DFT results

Within AM05, Th5Sb3 [P63/mcm] is found to have a calculated band gap of 0.0 eV. Within DFT-r2SCAN, Sr2TiZrO6 [P4/mmm] (keeping the Sr2TiRuO6 lattice) is found to have a calculated smallest direct gap of 3.184 eV. Within DFT-PBE, Ti2CoNiGe2 [Pmn21] (+2.4% biaxial strain parallel to (001), zero out-of-plane strain) is found to have a mean distance to the nearest neighbour of 2.488 Å, a shortest distance from Co to its first shell of neighbours of 2.397 Å and a longest distance from Co to its first shell of neighbours of 2.438 Å. alpha-Mg (8 GPa) was studied in MEAM (force field) (remark: without LO-TO splitting), where its highest zone-center phonon equals 324 cm-1. When Mg (hcp, P63/mmc) at ambient pressure is measured, the highest zone-centre phonon is 7.23 THz, or 241 cm⁻¹ (290 K, Γ3+ mode, from force-constant fit to measured phonon data). MoSi2-type OsAl2 ((001) biaxial strain, ε = -0.8%) was studied in DFT-r2SCAN, where its volume equals 14 Å³/atom. BPS4 [I222] ((001) biaxial strain, ε = +1.2%) was studied in HSE06@PBE, where its calculated smallest direct gap equals 3.301 eV. Experimentally, unstrained BPS4 (alloy, Ibam) has a band gap of 3.3 eV (UV-vis-NIR spectroscopy). zinc-blende AlAs [F-43m] (-2% biaxial strain in the (001) plane) was studied in PET-OMat-S (machine-learned potential), where its energy relative to the unstrained cell equals 6.688 meV/atom and its mean in-plane stress, positive in tension equals -2.289 GPa. rock-salt GeC [Fm-3m] was studied in DFT (LDA), where its density of states within about 0.2 eV of the Fermi level equals 0.422 states/eV per atom and its mean Fermi velocity equals 6.974 10⁵ m/s. Within DFT-PBEsol, TiTa8AlC6 [P-6m2] ((0001) biaxial strain, ε = +2.4%) is found to have a calculated band gap of 0.0 eV. Cu2CoPtAl4 [Cmmm] was studied in DFT-PBEsol, where its formation energy equals -0.5 eV/atom. Within r2SCAN+rVV10, 1T-TaSe2 [P-3m1] (-2.25% biaxial strain in the (0001) plane, other dimensions held) (remark: without LO-TO splitting) is found to have a highest zone-center phonon of 277 cm-1. MoSiC2 [P63mc] was studied in PET-OMat-S (machine-learned potential), where its elastic constant C44 equals 58.25 GPa. Within DFT-PBE, MgSnBi2 [R3m] is found to have a mean Fermi velocity of 4.020 10⁵ m/s. Pb2BiVO6 [P4/mmm] was studied in DFT-PBEsol (remark: not the ground state), where its lattice constant a equals 4.157 Å, its lattice constant c equals 8.117 Å, its density equals 9.120 g/cm³, its mean distance to the nearest neighbour equals 2.116 Å, its shortest distance from V to its first shell of neighbours equals 1.788 Å and its longest distance from V to its first shell of neighbours equals 1.788 Å. Within SevenNet-l3i5 (machine-learned potential), Co3O4 [Fd-3m] (-2.25% biaxial strain in the (111) plane, other dimensions held) (remark: not the ground state) is found to have an energy relative to the unstrained cell of 18.68 meV/atom and a mean in-plane stress, positive in tension of -16.46 GPa. InAgZr2O6 [I-42m] was studied in revTPSS, where its calculated band gap equals 1.0 eV. PdPtCo2O4 [C2/m] was studied in PET-OMat-S (machine-learned potential) (remark: without LO-TO splitting), where its highest zone-center phonon equals 695 cm-1. BaCaRu2O6 [P4/mmm] (at 10 GPa) was studied in LAK, where its density of states within about 0.2 eV of the Fermi level equals 0.231 states/eV per atom, its spin polarisation near the Fermi level equals -70.63 % and its largest spin moment on one atom equals 1.476 μB. rock-salt NaBr [Fm-3m] was studied in DFT-PBEsol, where its calculated smallest direct gap equals 4.054 eV. In experiments on NaBr (Fm-3m), the band gap is 7.5 eV (NaCl structure, approximate value). Fe3CoNi8 [P2/m] was studied in MEAM (force field) (remark: without LO-TO splitting), where its highest zone-center phonon equals 305 cm-1. CaCu5-type YNi5 (+3% biaxial strain parallel to (0001), zero out-of-plane strain) was studied in DFT-PBE, where its density of states within about 0.2 eV of the Fermi level equals 1.012 states/eV per atom, its spin polarisation near the Fermi level equals -35.78 % and its largest spin moment on one atom equals 0.376 μB. Within DFT-PBEsol, LiPbAlP2 [Pmmm] (keeping the LiPbAlAs2 lattice) is found to have a density of states within about 0.2 eV of the Fermi level of 0.545 states/eV per atom. Within PET-MAD-S 1.6 (machine-learned potential), CuO [P42/mmc] (under uniaxial strain of -2% in the [110] direction) is found to have a volume of 11 Å³/atom. Experimentally, unstrained CuO (C2/c) has a volume of 10.13 Å³/atom (diffraction). Within DFT-PBEsol, a sheet of HfZrS4 (+1.6% uniaxial strain along a shortest lattice vector) is found to have an electron effective mass of 0.39 m_e.